Calculated properties

PBEsol predicts that rhombohedral ordered Zn₀.₅Hg₀.₅S₀.₂₅Se₀.₇₅ (space group R3m, no. 160) has a cell volume per atom of 24.6 Å^3/atom.
PBEsol gives hexagonal La₃RhPd₂Ga₃ (space group P-62m, no. 189) a cell volume per atom of 20.6 Å^3/atom.
HSE06 predicts that triclinic Ag₂Mo₂O₇ ((100) in-plane biaxial strain of -1%) has a cell volume per atom of 14.2 Å^3/atom. Measurements on unstrained Ag2Mo2O7 (P-1) find a volume of 13.36 Å³/atom (diffraction).
MACE-MPA-0 (machine-learned potential) gives tetragonal TiPd₂ (space group I4/mmm, no. 139) (+3% [100] uniaxial strain) a cell volume per atom of 15.6 Å^3/atom.
PET-OMat-S+D3(BJ) (machine-learned potential) predicts that orthorhombic ordered HgS₀.₂₅Se₀.₂₅Te₀.₅ (space group Fmm2, no. 42) has a cell volume per atom of 31.3 Å^3/atom.
EAM (force field) predicts that tetragonal Ag₄Cu₃Al (space group I4/mmm, no. 139) has a cell volume per atom of 15.4 Å^3/atom.
r²SCAN gives rhombohedral ordered Hf₁.₅Zr₁.₅N (space group R32, no. 155) a cell volume per atom of 17.7 Å^3/atom.
r²SCAN gives orthorhombic WNi₂Si₃ (space group Pmc2₁, no. 26) ((100) in-plane biaxial strain of +0.75%) a cell volume per atom of 12.9 Å^3/atom.
r²SCAN gives C40 TaSi₂ (-1% [11-20] uniaxial strain) a cell volume per atom of 14.3 Å^3/atom. In experiments on unstrained TaSi2 (P6422), the volume is 14.47 Å³/atom (diffraction).
WC predicts that NiTi austenite has a cell volume per atom of 13.1 Å^3/atom. In experiments on NiTi (P21/m), the volume is 13.73 Å³/atom (diffraction).
rigid-ion Morse (force field) gives SrMg4O5 (space group C2/m) (+1.5% biaxial strain in the (001) plane) a cell volume per atom of 11.4 Å^3/atom.
MACE-MPA-0 (machine-learned potential) gives orthorhombic Ni₃HgAlGa (space group Pmmm, no. 47) ((001) in-plane biaxial strain of -0.5%) a cell volume per atom of 13.4 Å^3/atom.
r2SCAN+rVV10 predicts that orthorhombic AgCuPdSn (space group Pmmm, no. 47) has a cell volume per atom of 16.0 Å^3/atom.
HSE12s predicts that tetragonal CaTaN₂ (space group I4₁/amd, no. 141) has a cell volume per atom of 11.7 Å^3/atom.
r²SCAN predicts that BaTiS3 (space group P4mm) has a cell volume per atom of 22.6 Å^3/atom. Experiment gives BaTiS3 (P63/mmc) a volume of 22.92 Å³/atom (diffraction).
HSE06 gives ZnPd2In (space group Fm-3m) a cell volume per atom of 15.9 Å^3/atom.
r²SCAN gives trigonal Na₂CaMnP₂O₈ (space group P-3m1, no. 164) a cell volume per atom of 11.6 Å^3/atom.
PET-MAD-S 1.6 (machine-learned potential) gives tetragonal LiBGeO₄ (space group I-4, no. 82) a cell volume per atom of 10.0 Å^3/atom. Experimentally, it has a volume of 9.99 Å³/atom (diffraction).
r²SCAN gives orthorhombic Mn₃Nb₂Ru₃ (space group Cmmm, no. 65) a cell volume per atom of 14.9 Å^3/atom.
CHGNet 0.3.0+D3(BJ) (machine-learned potential) predicts that hexagonal CHF₃ (space group P6₃, no. 173) (under an applied pressure of 8 GPa) has a cell volume per atom of 8.3 Å^3/atom.
r2SCAN+rVV10 predicts that gray As ((0001) in-plane biaxial strain of -2.4%) has a cell volume per atom of 22.6 Å^3/atom. In the lab, unstrained As (R-3m) shows a volume of 21.52 Å³/atom (299 K, diffraction).
PBEsol predicts that rhombohedral Na₂O (space group R-3m, no. 166) has a cell volume per atom of 16.6 Å^3/atom. As measured, Na2O (Fm-3m) has a volume of 14.25 Å³/atom (diffraction).
PET-OMAD-S (machine-learned potential) predicts that cubic CaCu₄In (space group F-43m, no. 216) has a cell volume per atom of 15.2 Å^3/atom.
PBEsol predicts that trigonal GeSe₂ (space group P3₁21, no. 152) has a cell volume per atom of 26.0 Å^3/atom.
PET-OMat-S (machine-learned potential) predicts that orthorhombic ZrNb₂Ti₃Ge₂Si (space group Amm2, no. 38) has a cell volume per atom of 16.9 Å^3/atom.
PBEsol gives orthorhombic Co₆AgAl₂ (space group Fmmm, no. 69) a cell volume per atom of 11.7 Å^3/atom.
HSE06 gives monoclinic Mg₂NbN₃ (space group C2/c, no. 15) a cell volume per atom of 12.2 Å^3/atom.
PBEsol gives IrO2 (space group Pa-3) (-1.5% biaxial strain in the (001) plane) a cell volume per atom of 9.5 Å^3/atom. As measured, unstrained IrO2 (P42/mnm) has a volume of 10.68 Å³/atom (diffraction).
rVV10 predicts that triclinic C₁₆H₄F₆P₂Te₂ (space group P-1, no. 2) has a cell volume per atom of 13.4 Å^3/atom.
EAM (force field) gives monoclinic PdCo₂Pt₅Ni₂ (space group P2/m, no. 10) a cell volume per atom of 13.2 Å^3/atom.
HSE06 gives tetragonal Cr₂B (space group I4/mcm, no. 140) ((001) in-plane biaxial strain of -2%) a cell volume per atom of 8.8 Å^3/atom. When unstrained Cr2B (I4/mcm) is measured, the volume is 9.67 Å³/atom (diffraction).
r²SCAN gives tetragonal MgB₂O₄ (space group I4/m, no. 87) a cell volume per atom of 9.4 Å^3/atom.